DFT results

formula  space group  method  calculated minimum direct energy gap [eV]  measured
rhombohedral ordered In1.5Al0.5O3  R32  SCAN  2.393  -
monoclinic Y2Cl3  C2/m  AM05  0.765  optical gap 1.14 eV (at room temperature, from optical reflectance, on a pressed powder)
monoclinic AgScSSe  Cc  GGA-PBEsol  1.907  -
Ga4AsP3  P-43m  GW (G0W0@PBE)  1.797  -
orthorhombic ordered Mg0.25Zn0.25Cd0.5F2  Immm  GGA-PBEsol  3.466  -
monoclinic ordered Sn0.5Ge0.5Sb2S4  C2/m  HSE06@PBE  0.782  -
trigonal ordered AlAs0.5Sb0.5  P3m1  PBEsol0  1.780  -
trigonal ordered W0.75Mo0.25S0.25Se1.75  P3m1  PBE0@PBE  2.395  -